Computed values

alpha-rubidium tetrafluoroaluminate (P4/mbm), (100) facet, 10.4 Å film by DFT (PBE) → γ_surf 0.3 J m⁻²
tetragonal tungsten disilicide by DFT-LDA → density of states within about 0.2 eV of the Fermi energy 0.093 states/eV per atom
NbAl12 (Im-3), neutral Al vacancy, 26-atom cell, Al-rich by optB88-vdW (remark: doubtful: it includes the strain energy of another functional's geometry) → formation enthalpy 1.2 eV
Sr2ZnWO6 (strontium zinc tungstate) (Fm-3m) by GW (G0W0 from PBE) → calculated bandgap 4.5 eV
ordered Sn0.375Ge0.625S0.375Se0.625 (Pm) by r2SCAN meta-GGA (remark: doubtful: it includes the strain energy of another functional's geometry) → E_form -0.3 eV per atom
ordered Hf0.5Ti0.5Si2 (Amm2), (010) facet, 5.4 Å film by DFT (PBEsol) → γ_surf 2.2 J m⁻²
CrGe2Se2S (Immm) by SCAN (remark: doubtful: it includes the strain energy of another functional's geometry) → E_mix (ref. CrGe2Se3 and CrGe2S3, both Immm) 12.59 meV/atom
zinc-blende indium phosphide by AM05 → bulk modulus B_0 64 GPa; vs lab value: bulk modulus = 71 GPa (from measured elastic constants)